Computed values

1. ordered In0.5Ga0.5P0.5As0.25Sb0.25 [C2], superlattice with a 3 + 3 repeat: HSE06 density 5.101 g/cm³, mean distance to the nearest neighbour 2.500 Å, lattice constant a 8.311 Å, lattice constant b 35.43 Å, lattice constant c 5.881 Å, β of the conventional cell 134.9 °
2. La2AgAuO4 [P2], superlattice with a 2 + 2 repeat: HSE06 density 7.344 g/cm³, mean distance to the nearest neighbour 2.225 Å, lattice constant a 3.862 Å, lattice constant b 8.514 Å, lattice constant c 8.896 Å, β of the conventional cell 91.75 °
3. TaPt3 [P-6m2]: r2SCAN density 20.03 g/cm³, mean distance to the nearest neighbour 2.763 Å, lattice constant a 2.825 Å, lattice constant c 9.190 Å, mean distance from Pt to its 12 nearest neighbours 2.834 Å
4. Sr2OTe [P4/nmm]: HSE06 density 4.851 g/cm³, mean distance to the nearest neighbour 2.657 Å, lattice constant a 4.784 Å, lattice constant c 9.538 Å, mean distance from Sr to its nearest neighbour 2.439 Å
5. BiSbO4 [I41/a]: HSE06 density 8.044 g/cm³, mean distance to the nearest neighbour 1.984 Å, lattice constant a 5.331 Å, lattice constant c 11.47 Å, mean distance from Sb to its 4 nearest neighbours 1.898 Å
6. B2 PdAl [Pm-3m]: r2SCAN density 7.795 g/cm³, mean distance to the nearest neighbour 2.643 Å, lattice constant a 3.052 Å, mean distance from Al to its 8 nearest neighbours 2.643 Å; vs observed: density 7.812 g/cm³ (cubic, phase stable above 1128 K, X-ray), a = 3.049 Å (CsCl type, phase stable above 1128 K)
7. ZrVCN [Pmma]: r2SCAN density 6.478 g/cm³, mean distance to the nearest neighbour 2.168 Å, lattice constant a 5.286 Å, lattice constant b 3.032 Å, lattice constant c 5.379 Å, mean distance from V to its 6 nearest neighbours 2.212 Å
8. VAg2 [C2/m]: r2SCAN density 8.966 g/cm³, mean distance to the nearest neighbour 2.478 Å, lattice constant a 4.993 Å, lattice constant b 8.512 Å, lattice constant c 5.043 Å, β of the conventional cell 112.8 °
9. YCoFeSiGe [Pmn2_1], superlattice with a 2 + 2 repeat: r2SCAN density 6.694 g/cm³, mean distance to the nearest neighbour 2.417 Å, lattice constant a 3.943 Å, lattice constant b 7.898 Å, lattice constant c 9.699 Å, mean distance from Ge to its 5 nearest neighbours 2.356 Å
10. ordered Zr0.5Ti0.5Si2 [C2/m], superlattice with a 2 + 2 repeat: r2SCAN density 4.481 g/cm³, mean distance to the nearest neighbour 2.515 Å, lattice constant a 14.25 Å, lattice constant b 3.616 Å, lattice constant c 7.234 Å, β of the conventional cell 90.10 °
11. ScTlCu2O4 [P-3m1], superlattice with a 1 + 1 repeat: r2SCAN density 6.542 g/cm³, mean distance to the nearest neighbour 1.918 Å, lattice constant a 3.332 Å, lattice constant c 11.63 Å, mean distance from Sc to its 6 nearest neighbours 2.157 Å, mean distance from Tl to its 6 nearest neighbours 2.265 Å
12. ordered Mo0.5W0.5O3 [P3], superlattice with a 1 + 1 repeat: HSE06 density 6.405 g/cm³, mean distance to the nearest neighbour 1.769 Å, lattice constant a 4.940 Å, lattice constant c 4.610 Å, mean distance from Mo to its 3 nearest neighbours 1.758 Å
13. ordered Cu2Sn0.5Ge0.5S3 [P1], superlattice with a 2 + 2 repeat: PBEsol density 4.706 g/cm³, mean distance to the nearest neighbour 2.269 Å, lattice constant a 6.494 Å, lattice constant b 6.499 Å, lattice constant c 12.49 Å, mean distance from Sn to its 4 nearest neighbours 2.454 Å
14. ordered Mo0.5W0.5Cr2 [Pmma], superlattice with a 2 + 2 repeat: r2SCAN density 10.51 g/cm³, mean distance to the nearest neighbour 2.523 Å, lattice constant a 4.776 Å, lattice constant b 4.776 Å, lattice constant c 6.756 Å, mean distance from W to its 16 nearest neighbours 2.832 Å
15. ordered Ta0.5Nb0.5Co3 [P4/mmm], superlattice with a 2 + 2 repeat: r2SCAN density 11.15 g/cm³, mean distance to the nearest neighbour 2.546 Å, lattice constant a 3.602 Å, lattice constant c 14.41 Å, mean distance from Ta to its 12 nearest neighbours 2.547 Å, mean distance from Nb to its 12 nearest neighbours 2.546 Å
16. PtWSe4 [R-3m], superlattice with a 2 + 2 repeat: r²SCAN+rVV10 density 8.692 g/cm³, mean distance to the nearest neighbour 2.529 Å, lattice constant a 3.537 Å, lattice constant c 73.52 Å, mean distance from Pt to its 6 nearest neighbours 2.484 Å, mean distance from W to its 6 nearest neighbours 2.575 Å
17. Hf4Ga2BC [R3m], superlattice with a 1 + 1 repeat: r2SCAN density 10.78 g/cm³, mean distance to the nearest neighbour 2.460 Å, lattice constant a 3.312 Å, lattice constant c 42.60 Å, mean distance from C to its 6 nearest neighbours 2.280 Å, mean distance from B to its 6 nearest neighbours 2.314 Å
18. TiCo2CuGa2 [Amm2]: r2SCAN density 8.209 g/cm³, mean distance to the nearest neighbour 2.474 Å, lattice constant a 2.989 Å, lattice constant b 4.058 Å, lattice constant c 12.30 Å, mean distance from Ga to its 14 nearest neighbours 2.701 Å
19. PdPtNi6 [P-3m1], superlattice with a 2 + 2 repeat: r2SCAN density 11.41 g/cm³, mean distance to the nearest neighbour 2.510 Å, lattice constant a 5.128 Å, lattice constant c 8.355 Å, mean distance from Pt to its 12 nearest neighbours 2.571 Å, mean distance from Pd to its 12 nearest neighbours 2.578 Å
20. Mn6O [P-31m]: PBEsol density 8.357 g/cm³, mean distance to the nearest neighbour 1.922 Å, lattice constant a 4.495 Å, lattice constant c 3.924 Å, mean distance from Mn to its nearest neighbour 1.922 Å
21. ordered MnCo2Si0.5Ge0.5 [P4/mmm], superlattice with a 1 + 1 repeat: PBEsol density 8.410 g/cm³, mean distance to the nearest neighbour 2.418 Å, lattice constant a 3.960 Å, lattice constant c 5.620 Å, mean distance from Si to its 8 nearest neighbours 2.408 Å, mean distance from Ge to its 8 nearest neighbours 2.448 Å
22. In4AlBP2Bi4 [C222], superlattice with a 2 + 2 repeat: r2SCAN density 6.494 g/cm³, mean distance to the nearest neighbour 2.569 Å, lattice constant a 6.150 Å, lattice constant b 18.89 Å, lattice constant c 12.28 Å, mean distance from Al to its 4 nearest neighbours 2.755 Å
23. alpha-PbO2-type tin(IV) oxide: r2SCAN density 6.997 g/cm³, mean distance to the nearest neighbour 2.038 Å, lattice constant a 4.739 Å, lattice constant b 5.753 Å, lattice constant c 5.248 Å, mean distance from Sn to its 6 nearest neighbours 2.072 Å; vs observed: a = 4.714, b = 5.727, c = 5.214 Å (powder, X-ray diffraction, on the paper's own axes); SnO2 (cassiterite, P42/mnm): density 6.99 g/cm³ (gem-quality mineral)
24. ordered IrSn0.5Ge0.5 [Pbcm], superlattice with a 2 + 2 repeat: r2SCAN density 13.58 g/cm³, mean distance to the nearest neighbour 2.554 Å, lattice constant a 7.448 Å, lattice constant b 6.733 Å, lattice constant c 5.615 Å, mean distance from Sn to its 6 nearest neighbours 2.737 Å
25. NaCuMnTeSe [P3m1], 2 + 2 superlattice: HSE06 density 4.836 g/cm³, mean distance to the nearest neighbour 2.694 Å, lattice constant a 4.296 Å, lattice constant c 14.96 Å, mean distance from Te to its 4 nearest neighbours 2.714 Å, mean distance from Se to its 4 nearest neighbours 2.595 Å
26. AuInGeS4 [I-4]: PBEsol density 5.500 g/cm³, mean distance to the nearest neighbour 2.312 Å, lattice constant a 5.410 Å, lattice constant c 10.57 Å, mean distance from S to its 3 nearest neighbours 2.403 Å
27. Au2In2Bi [P3m1]: r2SCAN density 10.88 g/cm³, mean distance to the nearest neighbour 2.843 Å, lattice constant a 4.496 Å, lattice constant c 7.260 Å, mean distance from Bi to its 11 nearest neighbours 3.344 Å
28. Ti2CrWMn2 [P4mm], 1 + 1 superlattice: r2SCAN density 9.188 g/cm³, mean distance to the nearest neighbour 2.523 Å, lattice constant a 2.943 Å, lattice constant c 9.210 Å, mean distance from W to its 14 nearest neighbours 2.799 Å, mean distance from Cr to its 14 nearest neighbours 2.720 Å
29. ZnSnTe2 [R-3m], superlattice with a 2 + 2 repeat: r2SCAN density 6.611 g/cm³, mean distance to the nearest neighbour 2.997 Å, lattice constant a 4.260 Å, lattice constant c 42.12 Å, mean distance from Sn to its 6 nearest neighbours 3.128 Å, mean distance from Zn to its 6 nearest neighbours 2.922 Å
30. CuSiAsTe [R3m]: r2SCAN density 5.216 g/cm³, mean distance to the nearest neighbour 2.420 Å, lattice constant a 4.034 Å, lattice constant c 19.93 Å, mean distance from Si to its 4 nearest neighbours 2.504 Å
31. NbMoW6 [Pmmm], superlattice with a 1 + 1 repeat: r2SCAN density 16.67 g/cm³, mean distance to the nearest neighbour 2.737 Å, lattice constant a 3.183 Å, lattice constant b 4.495 Å, lattice constant c 8.995 Å, mean distance from Nb to its 8 nearest neighbours 2.770 Å
32. ordered HfSnSSe2.5Te0.5 [P3m1], superlattice with a 4 + 4 repeat: r²SCAN+D3(BJ) density 6.385 g/cm³, mean distance to the nearest neighbour 2.664 Å, lattice constant a 3.772 Å, lattice constant c 49.85 Å, mean distance from Sn to its 6 nearest neighbours 2.699 Å, mean distance from Hf to its 6 nearest neighbours 2.665 Å